Calculated properties

- α-Al2O3: RPBE lattice constant a 4.843 Å, lattice constant c 13.226 Å; vs observed: a = 4.758, c = 12.991 Å (sapphire, 298 K)
- Tl3TaS4 [I-43m]: BEEF-vdW lattice constant a 7.951 Å; vs observed: a = 7.67 Å (diffraction)
- alpha-CuInSe2, on the r2SCAN structure: HSE06 calculated band gap 0.72 eV; vs observed: band gap 1.04 eV (chalcopyrite, 300 K)
- Heusler Co2TiAl [Fm-3m]: MS2 energy of formation -0.65 eV/atom; vs observed: formation enthalpy -220 kJ/mol (powder, 298 K, high-temperature direct synthesis calorimetry)
- rhombohedral Bi2Se3 [R-3m]: OFR2 isotropic shear modulus 18.7 GPa, isotropic Young's modulus 46.4 GPa, isotropic Poisson's ratio 0.240, elastic constant C11 81.6 GPa, elastic constant C12 23.6 GPa, elastic constant C13 16.5 GPa; vs observed: Bi2Se3 (rhombohedral, R-3m): Young's modulus 58.6 GPa (298 K, 360 nm polycrystalline (001)-oriented film on sapphire, nanoindentation)
- orthorhombic PdS2: PBE energy of formation -0.29 eV/atom; vs observed: formation enthalpy -19 kcal/mol
- type-I clathrate Ba4Au3Ge20: vdW-DF2 longitudinal speed of sound 3.04 km/s, transverse speed of sound 1.34 km/s, Debye temperature 148 K; vs observed: Debye temperature 249 K (type-I clathrate, calorimetric, heat capacity)
- CaIrO3 [Cmcm]: r2SCAN lattice constant a 3.170 Å, lattice constant b 9.778 Å, lattice constant c 7.288 Å; vs observed: a = 3.147, b = 9.859 Å (post-perovskite, Cmcm setting, diffraction, on the paper's own axes)